Calculated properties

Task: estimate the GGA-PBEsol result for neutral Au_In in Au4Ca3In2Zn2 (P-3m1) (supercell of 33 atoms).
Answer: density of states within about 0.4 eV of the Fermi level 0.480 states/eV per atom

Task: estimate the EV93 result for neutral B_i in Al6Co5Fe (Cmmm) (supercell of 36 atoms).
Answer: density of states within about 0.4 eV of the Fermi level 0.384 states/eV per atom

Experimentally, Co2FeSi (Fm-3m) has an ordered moment of 2.6 μB (L2_1 full Heusler, for Fe, 300 K, XMCD at L2).
Q: What does OFR2 give for Co2FeSi (Fm-3m)?
A: The density of states within about 0.4 eV of the Fermi level is 0.875 states/eV per atom, the spin polarisation near the Fermi level is -63.66 % and the largest spin moment on one atom is 2.867 μB.

Q: What does r2SCAN+SOC give for Cd_Ca in CaGe2PtSi (I4mm) (sublattice concentration 1/5)?
A: The density of states within about 0.4 eV of the Fermi level is 0.298 states/eV per atom.

Task: estimate the GGA-PBEsol result for Au_Cu in AgCu4Ti (F-43m) (sublattice concentration 1/16).
Answer: density of states within about 0.4 eV of the Fermi level 0.619 states/eV per atom

Task: estimate the r²SCAN result for CaGa3Zn2 (P6/mmm).
Answer: density of states within about 0.4 eV of the Fermi level 0.312 states/eV per atom

Q: What does r²SCAN give for Co2Si2V (I4/mmm)?
A: The density of states within about 0.4 eV of the Fermi level is 0.691 states/eV per atom.

Q: What does mBEEF give for Mn substituting for Co (site 2 of 3) in RuCo5Cu2 (P-6m2) (20% Mn)?
A: The density of states within about 0.4 eV of the Fermi level is 0.777 states/eV per atom, the spin polarisation near the Fermi level is -33.02 %, the net spin moment of the cell is 10.93 μB and the largest spin moment on one atom is 3.266 μB.

Q: What does r²SCAN give for neutral Ni_Ti (site 2 of 2) in Al2GaNiRh2Ti3 (Amm2) (supercell of 27 atoms)?
A: The density of states within about 0.4 eV of the Fermi level is 0.586 states/eV per atom.

Q: What does GGA-PBEsol give for Eu_Ca in CaCuF5 (P-1) (sublattice concentration 1/4) (remark: not the ground state)?
A: The density of states within about 0.4 eV of the Fermi level is 0.381 states/eV per atom, the spin polarisation near the Fermi level is 52.38 % and the largest spin moment on one atom is 5.962 μB.

Q: What does optB88-vdW give for Ge_Si in AlCaSi (I41md) (sublattice concentration 1/10)?
A: The density of states within about 0.4 eV of the Fermi level is 0.356 states/eV per atom.

Task: estimate the rMS-RPBEl result for Ge_Tl in HPd3Tl (Pm-3m) (sublattice concentration 1/7) (remark: doubtful: the average over energy may be far from the value at the Fermi level itself, and can even change the other way).
Answer: density of states within about 0.4 eV of the Fermi level 0.142 states/eV per atom

Q: What does r2SCAN+rVV10 give for a neutral Pt-on-Mg antisite (site 3 of 3) in Mg5MnPt6 (Immm) (24-atom cell)?
A: The density of states within about 0.4 eV of the Fermi level is 0.283 states/eV per atom, the spin polarisation near the Fermi level is 2.17 %, the net spin moment of the cell is 9.29 μB and the largest spin moment on one atom is 4.184 μB.

Task: estimate the GGA-PBEsol result for Sn substituting for Ge in Ti4GeN2 (Cmcm) (1 in 6).
Answer: density of states within about 0.4 eV of the Fermi level 0.495 states/eV per atom

Q: What does vdW-DF-cx give for Sn_Cr in CrNNb (P4/nmm) (sublattice concentration 1/8)?
A: The density of states within about 0.4 eV of the Fermi level is 0.459 states/eV per atom.

Task: estimate the rev-vdW-DF2 result for Cu_Ag in AgPtRh (P4/nmm) (x_Cu = 12.5%).
Answer: density of states within about 0.4 eV of the Fermi level 0.963 states/eV per atom